BaTe₄O₉ (space group C2/c) was studied in r2SCAN+D3, where its high-frequency relative permittivity equals 4.17.
BaGa₂Si₂O₈ (space group C2/c) was studied in B3LYP, where its high-frequency relative permittivity equals 2.59.
BaY₂ZnO₅ (space group Pnma) was studied in HSE, where its high-frequency relative permittivity equals 3.97.
As measured, Mg2Si (Fm-3m) has an electronic permittivity of 13.3. Within PBE0, Mg2Si (space group Fm-3m) is found to have a high-frequency relative permittivity of 12.4.
BiCu3O2(SeO3)2Cl (space group Pmmn) (on the r2SCAN+rVV10 structure) was studied in r2SCAN+rVV10 with independent particles and HSE06's gap, where its high-frequency relative permittivity equals 4.01.
Within r2SCAN+D3, PrScO3 (space group Pnma) is found to have a high-frequency relative permittivity of 4.57.
Experimentally, ZnS (F-43m) has an electronic permittivity of 5.13. Within B3LYP, zincblende zinc sulfide is found to have a high-frequency relative permittivity of 5.21.
In experiments on KZnF3 (Pm-3m), the electronic permittivity is 2.34 (cubic perovskite). Within HSE, perovskite potassium zinc fluoride is found to have a high-frequency relative permittivity of 2.18.